First-principles data

crystal, space group, case, method, remark, volume [Å³/atom], expt.
MgGa2S3Se, P1, -, hybrid DFT (HSE06), -, 23.3, -
YAlN2, P3m1, -0.5% (10-10) biaxial strain, DFT (r2SCAN), -, 14.2, -
InHgBi2As2, Pm, -, DFT (r2SCAN), -, 27.4, -
TaNb5AsBi5, Imm2, -, DFT (PBEsol), -, 21.6, -
CdSnGeO5, C2/c, -, MACE-MPA-0 (machine-learned potential), -, 13.3, -
MnP-type NiGe, -, uniaxial strain ∥ [001]: -2%, DFT (r2SCAN), -, 13.2, unstrained NiGe (Pnma): volume = 13.40 Å³/atom (diffraction)
K3Ag3Bi2, R-3m, -, DFT (PBEsol), -, 30.8, -
CdZnPbO4, Imma, -, PET-OMat-S (machine-learned potential), -, 14.1, -
MgZnSe2, P3m1, -, DFT (r2SCAN), -, 24.5, -
Mg5ZnO6, R32, +0.5% (0001) biaxial strain, DFT (PBEsol), -, 11.2, -
Hf3ScPd2Au6, I4mm, -, DFT (PBEsol), -, 17.5, -
Li2CrInO4, C2/m, -, PET-OMat-S (machine-learned potential), -, 10.4, -
Cd4MgS4Se, R3m, -, DFT (r2SCAN), -, 25.5, -
MgGa2GeO6, R3, -, WC, -, 9.9, -
Cu3In, I4/mmm, -, TM, -, 13.6, -
Bi2O3, R-3c, -, DFT (r2SCAN), -, 16.2, Bi2O3 (P-421c): volume = 16.88 Å³/atom (diffraction)
Rb2ZrClI3Br2, Cm, -, DFT (LDA), -, 34.4, -
YTiN2, R-3m, -, DFT (LDA), -, 11.2, -
Ti2Ru, P4/mmm, -, DFT (r2SCAN), -, 15.3, -
Ca4PAsBr2, P2/m, -, DFT (r2SCAN), -, 27.7, -
Al6BP7, R3m, -, PET-OMat-S (machine-learned potential), -, 19.6, -
Ta2MoSi6, C222, -, TPSS, -, 14.0, -
SiGe, P-6m2, -, PET-OMAD-S (machine-learned potential), -, 21.2, -
AlBN2, P-4m2, -, PET-OMAD-S (machine-learned potential), -, 8.0, -
Li2GeSe2Te, Imm2, +3% (001) biaxial strain, DFT (PBEsol), -, 25.6, -
cubic inverse perovskite Ca3GeO, -, uniaxial strain ∥ [001]: -0.75%, PET-OMat-S (machine-learned potential), -, 21.2, unstrained Ca3GeO (Pm-3m): volume = 21.14 Å³/atom (diffraction)
CoSn2, I4/mcm, -, r2SCAN+rVV10, -, 17.8, volume = 18.42 Å³/atom (diffraction)
Ga4In2N4SbP, Cm, -, hybrid DFT (HSE06), -, 16.0, -
BeMn3Se4, R3m, -, r2SCAN+rVV10, not the ground state, 23.3, -
MoP2, P-6m2, -, DFT (PBEsol), -, 16.0, -
Al2S2Te, C2/m, -, rVV10, -, 24.6, -
Hf2ZrTi3N6, C2/m, under 6 GPa, PET-OMat-S (machine-learned potential), -, 10.5, -